DFT results

| crystal | space group | case | functional | remark | result | observed |
|---|---|---|---|---|---|---|
| gamma-GaSe | R3m | 2D sheet, 2L | PBE+D3(BJ) | - | cleaving energy 0.31 J m⁻² | - |
| rhombohedral MgCd₂Zn₂S₅ | R3m | point defect Se_S (site 2 of 5), 1 in every 20 substituted | PBE | - | computed largest Eg near the Fermi energy 1.503 eV; computed gap between the highest occupied and lowest unoccupied levels 1.503 eV | - |
| tetragonal TiWRh₂ (110) surface | P4/mmm | thickness t = 9.8 Å | r2SCAN | - | WF 4.33 eV | - |
| TaMoSe3Te | P3m1 | - | LDA | doubtful | DOS within ~0.4 eV of EF 0.425 states/eV per atom | - |
| tetragonal Hf₃ZrSi₄S₄ | I4mm | - | PBEsol | - | ΔEf -1.28 eV/atom | - |
| CaSb2 | - | (010) film, about 9 Å thick, with Eu for the outermost Ca | PBE | - | WF 3.61 eV | - |
| trigonal SiGe₇ | P3m1 | point defect Al_Ge (site 5 of 7), 1 in every 28 substituted | r2SCAN | doubtful: it includes the strain energy of another functional's geometry | substitution energy E_sub 0.25 eV | - |
| monoclinic SnSSe | Pm | - | PBE+D3 | - | electron effective mass m* 0.53 m₀ | - |
| monoclinic Zr₂Sn₂S₇Se | Cm | point defect Vac_S⁰ (site 3 of 5), 24-site supercell, all Δμ = 0 relative to the elemental phases | optB86b-vdW | doubtful: it includes the strain energy of another functional's geometry | defect formation enthalpy ΔHf 1.48 eV | - |
| RuCoCuAl3 | Amm2 | (010) surface, 4.1 Å film | PBE | doubtful | largest local magnetic moment (spin contribution) 0.442 μB | - |
| rhombohedral BiSbSe₂Te | R3m | - | LDA | - | lowest zone-centre optic mode frequency (negative when imaginary) 52.39 cm⁻¹ | - |
| rucklidgeite (PbBi2Te4) | R-3m | sheet, 2 layers | PBE | - | VBM depth below vacuum 5.07 eV | - |
| In | Cmce | (001) surface, 12.6 Å film | SCAN | - | WF 4.11 eV | In (I4/mmm): work function = 4.2 eV (clean surface in vacuum) |
| Ge3Si3N8 | P-6 | C substituting for N (next to 3 Si), 1 in 16 | LDA | - | largest local magnetic moment (spin contribution) 0.342 μB | - |
| tetragonal Ti₂CN (110) surface | P4/mmm | thickness t = 8.5 Å | LDA | - | DOS within ~0.2 eV of EF 0.265 states/eV per atom | - |
| rhombohedral InGaMgO₄ | R3m | point defect In_Ga⁰, 28-site supercell, all Δμ = 0 relative to the elemental phases | LDA | doubtful: it includes the strain energy of another functional's geometry | defect formation enthalpy ΔHf 1.43 eV | - |
| zinc blende CdTe (110) surface | F4̄3m | thickness t = 9.3 Å | RPBE | - | VBM depth below vacuum 5.24 eV | ionisation energy = 5.8 eV ((110) face) |
| Sc5InN6 | C2/m | neutral N vacancy (next to 1 In and 5 Sc), 24-atom cell, from the pure elements | MACE-MPA-0 (machine-learned potential) | - | defect formation enthalpy ΔHf 3.07 eV | - |
| zircon-type BiVO₄ (110) surface | - | thickness t = 10.3 Å | PW91 | doubtful: it includes the strain energy of another functional's geometry | specific surface energy 0.50 J m⁻² | - |
| monoclinic Sc₂O₃ (100) surface | C2/m | thickness t = 16.9 Å | PBE | doubtful: it includes the strain energy of another functional's geometry | specific surface energy 1.01 J m⁻² | - |
| KNaSe | F-43m | - | PBEsol+D3 | - | volume per atom 31.0 A^3/atom | KNaSe (Pnma): volume = 28.00 Å³/atom (diffraction) |
| orthorhombic NiSi (010) surface | Pmmn | thickness t = 8.1 Å | PBEsol | - | DOS within ~0.2 eV of EF 0.324 states/eV per atom | - |
| InN | - | thin (112̄0)-oriented layer, ≈7-Å-thick layer | PBEsol | - | VBM depth below vacuum 5.44 eV | - |
| rhombohedral Sb₂SSeTe | R3m | point defect S_Sb⁰ (6-fold site), 35-site supercell, all Δμ = 0 relative to the elemental phases | PET-OMat-S+D3(BJ) (machine-learned potential) | - | defect formation enthalpy ΔHf 1.66 eV | - |